{"compound": "LiGaO2", "space_group": "Pna21", "system": "+1% biaxial strain in the (010) plane, other dimensions held", "method": "mBJ", "calculated band-gap energy [eV]": 5.27, "expt.": "unstrained LiGaO2 (Pna21): band gap 5.6 eV (powder, optical band gap)"}
{"compound": "CoTe", "space_group": "P63/mmc", "system": "+1.5% biaxial strain in the (0001) plane, other dimensions held", "method": "r²SCAN+SOC", "electronic DOS g(EF) [states/eV per atom]": 0.730, "E_strain [meV/atom]": 6.822, "average in-plane stress (σxx + σyy)/2 (tensile > 0) [GPa]": 4.062}
{"compound": "Cd3SeTe2", "space_group": "Imm2", "system": "+2.4% shear strain between [010] and [100]", "method": "PET-MAD-S 1.6+D3(BJ) (machine-learned potential)", "E_strain [meV/atom]": 0.394, "stress in shear [GPa]": 0.168}
{"compound": "GeN4SiSn", "space_group": "Pm", "system": "+1% biaxial strain in the (001) plane", "method": "HSE06@PBE", "calculated minimum direct band gap [eV]": 2.796}
{"compound": "bcc Au", "method": "PBE+rVV10L", "mean density of states in a window of roughly ±0.2 eV centred on EF [states/eV per atom]": 0.289, "average vF [10⁵ m/s]": 13.84}
{"compound": "O4RhSr2", "space_group": "I4/mmm", "system": "at 5 GPa", "method": "PBEsol", "magnetic moment [Bohr magnetons per atom]": 0.13}
{"compound": "β-GeTe", "method": "r2SCAN", "V/N [Å³/atom]": 26.6, "expt.": "volume 27.16 Å³/atom (diffraction)"}
{"compound": "CrFe3O6", "space_group": "R3", "method": "CHGNet 0.3.0 (machine-learned potential)", "remark": "without LO-TO splitting", "highest Γ-point phonon frequency [cm-1]": 560}
{"compound": "Hf2NbO8Ti", "space_group": "P2", "method": "vdW-DF-cx", "magnetic moment [Bohr magnetons per atom]": 0.06}
{"compound": "Al2NbO12Pb4Ta", "space_group": "I4/mmm", "method": "MACE-MPA-0 (machine-learned potential)", "lowest q = 0 optical phonon frequency ν_opt (minus sign if imaginary) [cm-1]": -66.67}
{"compound": "MgCu2-type Be2Ti", "system": "at 9 GPa", "method": "RPBE", "magnetic moment [Bohr magnetons per atom]": 0.38}
{"compound": "Ge3Si7", "space_group": "Cm", "system": "+3% shear strain between [001] and [010]", "method": "Tersoff (force field)", "E_strain [meV/atom]": 2.814, "stress in shear [GPa]": 1.445}
{"compound": "Ca2MgSi2Sr", "space_group": "Pmn21", "method": "PBE", "ΔHf [eV per atom]": -0.34}
{"compound": "GeNi2Si", "space_group": "Pmn21", "system": "+2.4% uniaxial strain along [001]", "method": "PBEsol", "mean density of states in a window of roughly ±0.2 eV centred on EF [states/eV per atom]": 0.308}
{"compound": "La2TaNbO8", "space_group": "P2", "method": "LAK", "hole eff. mass (directional harmonic avg.) [m₀]": 1.971}
{"compound": "Ag5InSn2", "space_group": "Pmm2", "system": "+0.8% biaxial strain in the (010) plane", "method": "PBE", "longest In–neighbour distance in the first coordination sphere [Å]": 3.291, "perpendicular strain ε⊥ along the (010) normal [%]": -1.048}
{"compound": "Al2HfO6Pb", "space_group": "I-42m", "method": "BLYP", "remark": "doubtful: it includes the strain energy of another functional's geometry", "ΔHf [eV per atom]": -2.61}
{"compound": "2H-Si", "system": "+1% uniaxial strain along [1-100]", "method": "PET-OMat-S (machine-learned potential)", "V/N [Å³/atom]": 20.5, "expt.": "unstrained Si (Fd-3m): volume 20.02 Å³/atom (diffraction)"}
{"compound": "Nb2TiVO8", "space_group": "Cm", "system": "-1.5% uniaxial strain along [010]", "method": "PBEsol", "longest V–neighbour distance in the first coordination sphere [Å]": 2.192, "mean transverse normal strain [%]": 0.591}
{"compound": "Ge3PbSi2", "space_group": "P3m1", "system": "+0.75% biaxial strain in the (0001) plane", "method": "MACE-MPA-0 (machine-learned potential)", "V/N [Å³/atom]": 25.0}
{"compound": "Eu2Ge5N8", "space_group": "Pmn21", "method": "PBE+U", "maximum local spin moment [μB]": 6.740}
{"compound": "C2CuFeO6", "space_group": "R-3", "method": "PBE", "V/N [Å³/atom]": 9.8}
{"compound": "O4SnZn2", "space_group": "Pbam", "system": "+1% biaxial strain in the (001) plane", "method": "PBE", "E_strain [meV/atom]": 1.597, "average in-plane stress (σxx + σyy)/2 (tensile > 0) [GPa]": 2.342}
{"compound": "Ge2Sc2Se5", "space_group": "P-3m1", "system": "on the lattice of Ge2Ga2Se5", "method": "HSE06", "calculated minimum direct band gap [eV]": 1.117}
{"compound": "CuAu-ordered AsGa2P", "system": "-0.5% uniaxial strain along [001]", "method": "PBE+D3(BJ)", "E_strain [meV/atom]": -0.411, "uniaxial stress (+ tensile, − compressive) [GPa]": -0.403}
{"compound": "BaTiO3", "space_group": "Amm2", "system": "+1.5% uniaxial strain along [001], other dimensions held", "method": "HSE06", "calculated band-gap energy [eV]": 3.60, "expt.": "unstrained BaTiO3 (tetragonal, P4mm): band gap 3.3 eV"}
{"compound": "In2Se4Zn", "space_group": "Fmm2", "method": "PET-OMAD-S+D3(BJ) (machine-learned potential)", "total-energy difference E − E(ordered I-4) [meV/atom]": 4.368}
{"compound": "O4TaY", "space_group": "P-4m2", "method": "HSE06", "calculated minimum direct band gap [eV]": 4.412, "expt.": "O4TaY (C2/c): band gap 5.0 eV (transmittance)"}
{"compound": "Br3Cs2I3Nb2", "space_group": "Amm2", "system": "-0.5% biaxial strain in the (001) plane", "method": "LDA", "E_strain [meV/atom]": 0.218, "average in-plane stress (σxx + σyy)/2 (tensile > 0) [GPa]": -0.216}
{"compound": "MoSSe", "space_group": "P3m1", "method": "MACE-MPA-0 (machine-learned potential)", "remark": "doubtful: it includes the strain energy of another functional's geometry", "ΔHf [eV per atom]": -0.53}
{"compound": "CHf2N2Ti", "space_group": "I4mm", "system": "-0.5% biaxial strain in the (001) plane", "method": "PBEsol", "V/N [Å³/atom]": 11.0}
{"compound": "GaInSSe", "space_group": "R3m", "system": "+0.8% biaxial strain in the (0001) plane", "method": "MACE-MPA-0+D3(BJ) (machine-learned potential)", "E_strain [meV/atom]": 1.131, "average in-plane stress (σxx + σyy)/2 (tensile > 0) [GPa]": 0.854}